DFT results

Task: estimate the DFT (PBEsol) result for In2Zn5Se8 (I-4m2).
Answer: formation energy per atom -0.61 eV/atom

Q: What does DFT (PBEsol) give for Ti8SnGeN4O2 (Imm2) (-2.4% biaxial strain in the (001) plane)?
A: The V/N is 11.1 Å³ per atom.

Q: What does PET-OMat-S (machine-learned potential) give for ScRh2PtB (P4/mmm)?
A: The single-crystal elastic constant C44 is 49.39 GPa, the ν_VRH is 0.324, the polycrystalline longitudinal sound velocity is 5.310 km/s, the polycrystalline transverse sound velocity is 2.707 km/s and the Debye temperature from elastic constants is 371.8 K.

Q: What does DFT (PBEsol) give for Ni3Pd2PtCr4 (P4mm) (remark: not the ground state; doubtful)?
A: The largest local magnetic moment (spin contribution) is 0.321 μ_B.

Q: What does vdW-DF-cx give for PtTiS2Te2 (P2/m)?
A: The mean density of states in a window of roughly ±0.2 eV centred on EF is 0.405 states/eV per atom.

Q: What does SCAN give for AgKO2 (Pmmm) (-1% (001) biaxial strain)?
A: The average electron effective mass is 0.76 m₀.

Q: What does rSCAN give for AlRhRu2 (P4/mmm) (remark: doubtful: it includes the strain energy of another functional's geometry)?
A: The formation energy per atom is -0.12 eV/atom.

Q: What does r²SCAN+rVV10 give for Pd9FeMn2 (P-3m1) (same cell size and shape as Mn2FeNi9)?
A: The magnetic moment per atom is 1.10 μB/atom.

Task: estimate the r²SCAN+rVV10 result for Na6AsPS8 (Pm) (remark: doubtful).
Answer: average electron effective mass 1.98 m₀

Task: estimate the WC result for L12 PtFe3 (Pm-3m) (remark: doubtful: it includes the strain energy of another functional's geometry).
Answer: relative energy E_rel (reference: P2/m structure) -19.58 meV atom⁻¹

Experimentally, Co (Fm-3m) has a saturation moment per atom of 1.7 μB (fcc, bulk phase value).
Q: What does r²SCAN+SOC give for fcc Co?
A: The magnetic moment per atom is 1.83 μB/atom.

Task: estimate the rVV10 result for γ-TeO2 (P212121) (-1% [001] uniaxial strain) (remark: doubtful: it relaxed to a cell whose proportions differ from the given one's by over 8%).
Answer: average electron effective mass 0.65 m₀

Q: What does DFT (r2SCAN) give for Ir6MoNb (P-6m2)?
A: The a-axis length is 5.533 Å, the cell length c is 4.424 Å, the calculated density is 19.00 g cm⁻³, the mean NN distance is 2.722 Å, the minimum first-shell coordination distance d_min of Ir is 2.712 Å and the maximum first-shell bond length around iridium is 2.821 Å.

Q: What does PET-OMat-S (machine-learned potential) give for CdNi5As (P4/mmm)?
A: The formation energy per atom is -0.04 eV/atom.

Q: What does SCAN give for VMg2Sb3 (Cmc21) (same cell size and shape as Mg2PSb3)?
A: The magnetic moment per atom is 0.39 μB/atom.

In experiments on CuCl2 (C2/m), the volume is 21.92 Å³/atom (diffraction).
Task: estimate the DFT (LDA) result for CuCl2 (P21/c) (remark: doubtful).
Answer: V/N 17.9 Å³ per atom

Q: What does DFT (r2SCAN) give for Bi2SO6 (Cmce)?
A: The energy at which optical absorption first reaches 10 per micrometre is 2.593 eV, the reflectance at 589 nm is 24.20 %, the optical constant n at 589 nm is 2.888, the optical constant n at 193 nm is 2.564 and the k (193 nm) is 1.470.

Experiment gives LaVO4 (monoclinic monazite, P21/c) a band gap of 3.5 eV (powder).
Task: estimate the SCAN result for tetragonal LaVO4 (I41/amd).
Answer: calculated bandgap 3.46 eV

Q: What does PET-OMat-S (machine-learned potential) give for AlFe2Ti (P4/mmm) (-1.5% (100) biaxial strain)?
A: The energy difference ΔE with respect to the unstrained lattice is 5.511 meV atom⁻¹ and the mean biaxial stress (tension positive) is -4.876 GPa.

Task: estimate the MACE-MPA-0 (machine-learned potential) result for RhTa4 (I4/m).
Answer: formation energy per atom -0.21 eV/atom

Task: estimate the DFT (PBEsol) result for Mn2PdFe9 (P4/mmm).
Answer: V/N 11.2 Å³ per atom

Q: What does DFT (PBEsol) give for InAlAgLiS4 (I-4)?
A: The single-crystal elastic constant C33 is 69.29 GPa, the single-crystal elastic constant C44 is 26.23 GPa, the ν_VRH is 0.341, the polycrystalline longitudinal sound velocity is 4.601 km/s, the polycrystalline transverse sound velocity is 2.260 km/s and the Debye temperature from elastic constants is 271.7 K.

Task: estimate the DFT (PBEsol) result for InMo3Cr2V6 (Immm).
Answer: V/N 13.7 Å³ per atom

Task: estimate the DFT (r2SCAN) result for ZnAu2SiS2Te2 (C2).
Answer: calculated smallest valence-to-conduction band gap at the same k-point 1.856 eV